Computed values

According to DFT (r2SCAN), CoMnO2(BO3) [P21/c] has a mean atomic volume of 8.3 Å³ per atom.

At the r²SCAN+U+rVV10 level, AlTiSe<sub>3</sub> [P2<sub>1</sub>2<sub>1</sub>2<sub>1</sub>] shows a mean atomic volume of 22.6 Å³ per atom.

According to DFT (r2SCAN), HfAl4 [P4/nmm] (no spin) has a mean atomic volume of 17.6 Å³ per atom.

According to HSE06+D3, Cu<sub>3</sub>Sn<sub>2</sub>O<sub>5</sub> [P1] has a mean atomic volume of 13.2 Å³ per atom.

According to r²SCAN+U, BaNi2Cl6 [P21/m] has a mean atomic volume of 24.3 Å³ per atom.

At the DFT (r2SCAN) level, CaMgGe<sub>2</sub> [C2/m] shows a mean atomic volume of 22.4 Å³ per atom.

Measurements on Er3NiAl3Ge2 (P-62m) find a volume of 18.65 Å³/atom (295 K, diffraction). At the DFT (r2SCAN) level, Er3NiAl3Ge2 [P-62m] shows a mean atomic volume of 18.6 Å³ per atom.

At the r²SCAN+rVV10 level, PtSc<sub>2</sub>S<sub>4</sub> [P2<sub>1</sub>/c] shows a mean atomic volume of 18.2 Å³ per atom.

At the DFT (r2SCAN) level, Fe<sub>2</sub>MnAl [Amm2] shows a mean atomic volume of 12.6 Å³ per atom.

According to r²SCAN+rVV10, Cs<sub>2</sub>HgS<sub>2</sub> [C2/m] has a mean atomic volume of 36.7 Å³ per atom.

At the DFT (r2SCAN) level, SrB2TeO6 [P21/c] (no spin) shows a mean atomic volume of 13.2 Å³ per atom.

According to DFT (r2SCAN), BaCoN [Cmcm] has a mean atomic volume of 20.6 Å³ per atom.

At the DFT (r2SCAN) level, Nb2SiO [P4/mmm] shows a mean atomic volume of 14.7 Å³ per atom.

At the DFT (r2SCAN) level, W2MoN6 [I41/amd] shows a mean atomic volume of 25.5 Å³ per atom.

At the DFT (r2SCAN) level, Sc<sub>4</sub>Si [Cmcm] shows a mean atomic volume of 22.8 Å³ per atom.

According to DFT (r2SCAN), GeSi<sub>2</sub>O<sub>2</sub> [P2] has a mean atomic volume of 16.8 Å³ per atom.